First-principles data

Q: What does PBE0 give for GeC in No. 160?
A: The calculated E_gap is 3.39 eV.

Q: What does r2SCAN+SOC give for Ba3P2O2Se6 in P-3m1 (-1.5% biaxial strain in the (0001) plane)?
A: The calculated E_gap is 1.40 eV.

Task: estimate the r2SCAN result for L12 TiAl3 (-0.5% biaxial strain in the (001) plane).
Answer: calculated E_gap 0.00 eV
When unstrained TiAl3 (phase not stated) is measured, the band gap is 0 eV (metallic, no gap).

Q: What does MS2 give for α-quartz SiO2 in No. 154 (at 8 GPa)?
A: The calculated E_gap is 6.85 eV.
Measurements on SiO2 (quartz, P3121) at ambient pressure find a band gap of 9.0 eV (approximate).

Q: What does GW (G0W0 from PBEsol) give for AlTe in R-3m (-1.5% biaxial strain in the (0001) plane)?
A: The calculated E_gap is 1.69 eV.

Task: estimate the r2SCAN result for MoCu4Al3 in No. 123.
Answer: calculated E_gap 0.00 eV

Q: What does LDA give for InAl5As6 in No. 21?
A: The calculated E_gap is 1.34 eV.

Task: estimate the HSE06+D3(BJ) result for Mg2AsPS6 in No. 146.
Answer: calculated E_gap 3.30 eV

Q: What does r2SCAN+D3(BJ) give for HfPt3S8 in P-3m1 (-1.5% biaxial strain in the (0001) plane)?
A: The calculated E_gap is 0.62 eV.

Task: estimate the GLLB-SC result for Si2GeC in No. 8.
Answer: calculated E_gap 1.50 eV

Q: What does PBE0 give for rock-salt MgSe in No. 225 (at 6 GPa)?
A: The calculated E_gap is 3.52 eV.
Experiment gives MgSe (zincblende, F-43m) at ambient pressure a band gap of 4.0 eV.

Task: estimate the optPBE-vdW result for Hf5Pt3 in No. 115 (+2% uniaxial strain along [001]).
Answer: calculated E_gap 0.00 eV

Q: What does HSE06 give for YPt2Zn3 in No. 44?
A: The calculated E_gap is 0.00 eV.

Task: estimate the HSE06 result for ordered YRh2Al0.5Ga1.5 in No. 38.
Answer: calculated E_gap 0.00 eV

Q: What does DD-RSH-CAM give for ordered In0.5Al0.5P0.75As0.25 in No. 160 (-1% uniaxial strain along [0001])?
A: The calculated E_gap is 1.72 eV.

Task: estimate the BLYP result for Cu2ZnBr4 in No. 121.
Answer: calculated E_gap 0.97 eV

Q: What does PBEsol give for Ca2Al3 in No. 71?
A: The calculated E_gap is 0.00 eV.

Q: What does r2SCAN+rVV10 give for Rb4Li2BiSb in No. 38?
A: The calculated E_gap is 0.92 eV.

Q: What does revPBE0 give for YTaO4 in No. 12?
A: The calculated E_gap is 6.22 eV.
Experiment gives YTaO4 (phase not stated) an optical gap of 5.0 eV (luminescence excitation spectrum).

Q: What does HSE06 give for AgBiSF2 in No. 63?
A: The calculated E_gap is 3.26 eV.

Q: What does HSE06 give for ordered Mg0.5Hg0.25Zn0.25S in No. 160?
A: The calculated E_gap is 2.11 eV.

Q: What does r2SCAN+D4 give for Li6PO5Cl in No. 216?
A: The calculated E_gap is 6.38 eV.

Q: What does DD-r2SCANH give for AgInGeSe4 in I-4?
A: The calculated E_gap is 2.14 eV.
Experimentally, AgInGeSe4 (tetragonal) has a band gap of 1.58 eV.

Task: estimate the HSE06 result for 2H-CdI2.
Answer: calculated E_gap 3.29 eV
In the lab, CdI2 (P-3m1) shows a band gap of 3.48 eV (an indirect gap, at 77 K, by optical absorption, on a single crystal).

Q: What does HISS+SOC give for BaSrMgAs2 in Cmc21 (at 0.5 GPa)?
A: The calculated E_gap is 1.69 eV.

Task: estimate the HSE06 result for SiC in No. 12 (-3.6% uniaxial strain along [100], other dimensions held).
Answer: calculated E_gap 0.81 eV
In the lab, unstrained SiC (4-layer polytype, P63mc) shows a band gap of 3.27 eV (optical).

Task: estimate the PBEsol result for MgZnSe2 in P-4m2.
Answer: calculated E_gap 1.75 eV

Q: What does HSE06 give for In2NP in No. 156 (at 0.5 GPa)?
A: The calculated E_gap is 0.00 eV.

Task: estimate the GW (G0W0 from HSE06) result for RbAuICl in No. 8 (on the lattice of KAuICl).
Answer: calculated E_gap 6.08 eV

Task: estimate the HISS+SOC result for Cu2HgTiSSe3 in No. 8 (+4.5% shear strain between [001] and [010]).
Answer: calculated E_gap 1.40 eV

Task: estimate the r2SCAN result for Cs2NaInBr4 in No. 10.
Answer: calculated E_gap 3.07 eV

Task: estimate the WC result for InGa3Al2As6 in No. 25 (on the lattice of InGa3Al2P6).
Answer: calculated E_gap 0.93 eV